Crystal  Symmetry  System  Theory  Remark  Result  experimental value
Sr2ZrSnO6  I4/m  -  r²SCAN  doubtful  hole mass (harmonic mean over directions) 2.287 m_e  -
GeBi3SbTe7  P3m1  -  LDA  -  mean electron mass 0.11 m_e  -
LaVSe4  P-6m2  -  r²SCAN+rVV10  -  net moment 0.34 μB/atom  -
SiGe  Pmma  (010) biaxial strain, ε = -2%  GFN1-xTB (tight binding)  without LO-TO splitting  top optical phonon 463 cm-1  Si0.5Ge0.5 (diamond-type random alloy, Fd-3m): highest zone-centre phonon 490 cm⁻¹ (film, 300 K, Raman scattering)
cubic PbZrO3  -  -  optB88-vdW  -  theoretical band gap 2.42 eV  -
ScGa2AlO6  R3  -  GGA-PBE  -  bulk modulus 194 GPa  -
Na2TaNbO6  P4/mmm  -4.5% biaxial strain in the (001) plane, other dimensions held  GGA-PBE  doubtful  mean electron mass 0.36 m_e  -
CdMnTe2  Cm  +3.6% strain along the [010] axis, no transverse cell relaxation  GGA-PBEsol  -  net moment 0.00 μB/atom  -
MoSTe  P-3m1  -  LDA  -  energy of formation -0.58 eV/atom  -
CdSnS2  P4/mmm  -  GGA-PBEsol  doubtful  mean Fermi velocity 6.896 10⁵ m/s  -
GeSi5  P3m1  (0001) biaxial strain, ε = +1.5%  PET-OMat-S (machine-learned potential)  -  volume 21.4 Å³/atom  -
PbGeSi2O8  P3m1  -  r²SCAN+rVV10  -  mean electron mass 0.62 m_e  -
nitratine (NaNO3)  -  -  PBEsol+D3(BJ)  -  theoretical band gap 3.03 eV  -
rutile HfO2  P42/mnm  +2.4% biaxial strain in the (001) plane  GGA-PBE  -  static permittivity 34.1  HfO2 (phase not stated): static permittivity 25 (gate dielectric)
W4Se5Te3  Cm  +0.75% [001] uniaxial strain  MACE-MPA-0+D3(BJ) (machine-learned potential)  -  volume 22.4 Å³/atom  -
CdHgSeTe  R3m  +1% uniaxial strain along [0001], other dimensions held  PET-OMAD-S (machine-learned potential)  -  energy relative to the unstrained cell 0.709 meV/atom; uniaxial stress, positive in tension 0.716 GPa  -
PbTiO3  Amm2  -  GGA-PBE  -  volume 13.1 Å³/atom  PbTiO3 (P4mm): volume 12.66 Å³/atom (90 K, diffraction)
monoclinic Cu2SnS3  -  (001) biaxial strain, ε = -2%  GGA-PBEsol  -  longest distance from Cu to its first shell of neighbours 2.281 Å; strain normal to the (001) plane 1.717 %  -
Pb2LaNbO6  Pmm2  -  rVV10  -  volume 17.8 Å³/atom  -
ScNbSi2  Pmn2_1  -  GGA-PBEsol  -  volume 16.1 Å³/atom  -
Mn3GaN  P4/mmm  (001) biaxial strain, ε = -3%  MACE-MPA-0 (machine-learned potential)  not the ground state  energy relative to the unstrained cell 20.29 meV/atom; mean in-plane stress, positive in tension -11.45 GPa  -
TaCl2I2  Immm  applied [010]–[100] shear of +2.25%  rev-vdW-DF2  -  theoretical band gap 1.01 eV  -
Sr2SnNbO6  P4/mmm  -  GGA-PBE  -  volume 13.9 Å³/atom  -
CoB  Cmcm  +2.4% [100] uniaxial strain  rev-vdW-DF2  -  lowest optical phonon at the zone centre (negative if imaginary) 178.3 cm⁻¹  -
PbSnSbF  Amm2  -  SCAN  doubtful: it includes the strain energy of another functional's geometry  energy of formation -0.62 eV/atom  -
TaWMoP3  Amm2  +2.4% strain along the [100] axis, no transverse cell relaxation  GGA-PBE  -  theoretical band gap 0.00 eV  -
Cu2PbSnTe4  I-4  -  SevenNet-0 (machine-learned potential)  without LO-TO splitting  top optical phonon 171 cm-1  -
Tl3AsSe2S  Cm  +2.25% biaxial strain in the (001) plane, other dimensions held  HSE06@PBE  doubtful: the step to a band edge, which was taken from another method's bands, may not hold here  theoretical smallest direct gap 0.999 eV  -
NaAsSeTe  R3m  -  GGA-PBEsol  doubtful  hole mass (harmonic mean over directions) 0.451 m_e  -
Pb4Zr2Sb2O13  Imm2  external pressure of 3 GPa  r²SCAN  -  lattice constant a 7.499 Å; lattice constant b 7.522 Å; lattice constant c 10.62 Å; density 8.106 g/cm³; mean distance to the nearest neighbour 2.068 Å; shortest distance from Zr to its first shell of neighbours 2.051 Å  -
α-MnS  -  at the lattice parameters of MnSe  GGA-PBE  without LO-TO splitting  top optical phonon 99 cm-1  unstrained MnS (rock salt, Fm-3m): highest zone-centre phonon 185 cm⁻¹ (infrared reflectance)
ZrHf3Si4  Pmm2  external pressure of 6 GPa  GGA-PBE  -  lattice constant a 3.855 Å; lattice constant b 7.607 Å; lattice constant c 4.617 Å; density 9.063 g/cm³; mean distance to the nearest neighbour 2.705 Å; shortest distance from Si to its first shell of neighbours 2.702 Å  -